Simulation summary

Ti<sub>2</sub>Co<sub>3</sub>NiSi<sub>3</sub>Ge (space group P1, triclinic)
functional: DFT (PBEsol)
electronic density of states near the Fermi level (within about 0.4 eV): 0.712 states/eV per atom
mixing energy relative to Ti<sub>2</sub>Co<sub>3</sub>NiSi<sub>4</sub> and Ti<sub>2</sub>Co<sub>3</sub>NiGe<sub>4</sub> in the C222 structure: 1.318 meV per atom

IrAl<sub>2</sub> (space group P31m, trigonal), zinc-on-aluminum substitution (Zn<sub>Al</sub>) (13-fold site), site fraction 1/36
functional: DFT (r2SCAN)
electronic density of states near the Fermi level (within about 0.4 eV): 0.247 states/eV per atom

W<sub>3</sub>VS<sub>7</sub>Se (space group P3m1, trigonal), antimony-on-selenium substitution (Sb<sub>Se</sub>), site fraction 1/4
functional: r²SCAN+D3(BJ)
electronic density of states near the Fermi level (within about 0.4 eV): 0.199 states/eV per atom
largest on-site spin moment: 0.936 Bohr magnetons

Ta<sub>2</sub>PdC (space group R-3m, rhombohedral), neutral tantalum monovacancy (V<sub>Ta</sub>), 28-site supercell
functional: DFT (PBEsol)
electronic density of states near the Fermi level (within about 0.4 eV): 0.524 states/eV per atom

Cs<sub>2</sub>TcF<sub>6</sub> (space group P-3m1, trigonal)
functional: TM
electronic density of states near the Fermi level (within about 0.4 eV): 0.932 states/eV per atom

Ti<sub>6</sub>N<sub>5</sub> (space group C2/m, monoclinic)
functional: DFT (PBEsol)
electronic density of states near the Fermi level (within about 0.4 eV): 0.401 states/eV per atom

Mg<sub>4</sub>Zn<sub>3</sub> (space group P6<sub>3</sub>/m, hexagonal)
functional: DFT (PBEsol)
electronic density of states near the Fermi level (within about 0.4 eV): 0.315 states/eV per atom

WRu<sub>3</sub>Ge<sub>4</sub> (space group R3, rhombohedral), neutral germanium-on-tungsten antisite defect (Ge<sub>W</sub>), 32-site supercell
functional: AM05
electronic density of states near the Fermi level (within about 0.4 eV): 0.563 states/eV per atom

UPt4B (space group P6/mmm)
functional: hybrid DFT (HSE06)
electronic density of states near the Fermi level (within about 0.4 eV): 0.303 states/eV per atom
DOS spin polarization near E<sub>F</sub>: 10.99 %
largest on-site spin moment: 2.045 Bohr magnetons

TaNb<sub>3</sub>As<sub>2</sub>P<sub>2</sub> (space group C2, monoclinic), sulfur-on-arsenic substitution (S<sub>As</sub>) (site 2 of 2), site fraction 1/8
functional: DFT (PBEsol)
electronic density of states near the Fermi level (within about 0.4 eV): 0.268 states/eV per atom

Cr2GaC MAX phase (space group P63/mmc)
functional: DFT (PBEsol)
electronic density of states near the Fermi level (within about 0.4 eV): 0.902 states/eV per atom

Cu<sub>7</sub>GaAl<sub>4</sub> (space group P-1, triclinic)
functional: DFT (r2SCAN)
electronic density of states near the Fermi level (within about 0.4 eV): 0.213 states/eV per atom

Ca4IrRh2PtSi4 (space group Pm)
functional: TPSS
electronic density of states near the Fermi level (within about 0.4 eV): 0.499 states/eV per atom

ordered Mg<sub>0.75</sub>Zn<sub>0.25</sub>Pt (space group C2/m, monoclinic), indium-on-zinc substitution (In<sub>Zn</sub>), site fraction 1/4
functional: DFT (PBEsol)
remark: doubtful
electronic density of states near the Fermi level (within about 0.4 eV): 0.252 states/eV per atom

Ca<sub>2</sub>LaAl<sub>9</sub> (space group R-3m, rhombohedral), strontium-on-lanthanum substitution (Sr<sub>La</sub>), site fraction 1/4
functional: DFT (PBEsol)
electronic density of states near the Fermi level (within about 0.4 eV): 0.445 states/eV per atom

In<sub>2</sub>AlBSb<sub>4</sub> (space group P1, triclinic), neutral boron monovacancy (V<sub>B</sub>), 32-site supercell
functional: N12
electronic density of states near the Fermi level (within about 0.4 eV): 0.178 states/eV per atom

B2 FeAl
functional: DFT (PBEsol)
electronic density of states near the Fermi level (within about 0.4 eV): 1.169 states/eV per atom
DOS spin polarization near E<sub>F</sub>: -57.82 %
largest on-site spin moment: 0.696 Bohr magnetons
experimental value: ordered moment 0 μB (for Fe)

PdNb<sub>2</sub>Se<sub>6</sub> (space group C2/m, monoclinic)
functional: HSE06+D3(BJ)
electronic density of states near the Fermi level (within about 0.4 eV): 0.127 states/eV per atom

Sn2Ge3 (space group I41), neutral Ge-on-Sn antisite, 30-atom cell
functional: vdW-DF3-opt1
electronic density of states near the Fermi level (within about 0.4 eV): 0.073 states/eV per atom

RuSn<sub>2</sub> (space group I4/mcm, tetragonal), beryllium-on-tin substitution (Be<sub>Sn</sub>), site fraction 1/16
functional: DFT (PBEsol)
electronic density of states near the Fermi level (within about 0.4 eV): 0.657 states/eV per atom

Ti<sub>6</sub>Ir<sub>7</sub>Al<sub>16</sub> (space group Fm-3m, cubic), manganese-on-iridium substitution (Mn<sub>Ir</sub>) (site 1 of 2), site fraction 1/7
functional: LAK
electronic density of states near the Fermi level (within about 0.4 eV): 0.464 states/eV per atom
DOS spin polarization near E<sub>F</sub>: -26.01 %
total magnetic moment per cell: 4.326 Bohr magnetons
largest on-site spin moment: 3.011 Bohr magnetons

MAX-phase V<sub>2</sub>GaC, iron-on-gallium substitution (Fe<sub>Ga</sub>), site fraction 1/8
functional: DFT (PBEsol)
electronic density of states near the Fermi level (within about 0.4 eV): 0.559 states/eV per atom
DOS spin polarization near E<sub>F</sub>: -0.10 %
total magnetic moment per cell: 2.05 Bohr magnetons
largest on-site spin moment: 2.487 Bohr magnetons

Ba<sub>2</sub>SrPd<sub>4</sub>Bi<sub>3</sub> (space group C222, orthorhombic), tin-on-bismuth substitution (Sn<sub>Bi</sub>) (5-fold site), site fraction 1/9
functional: hybrid DFT (HSE06)
electronic density of states near the Fermi level (within about 0.4 eV): 0.362 states/eV per atom

Ti<sub>7</sub>FeIn<sub>4</sub>N<sub>4</sub> (space group C2/m, monoclinic), two solute atoms near each other
functional: DFT (PBEsol)
electronic density of states near the Fermi level (within about 0.4 eV): 0.589 states/eV per atom
DOS spin polarization near E<sub>F</sub>: 0.97 %
total magnetic moment per cell: 5.107 Bohr magnetons
largest on-site spin moment: 2.111 Bohr magnetons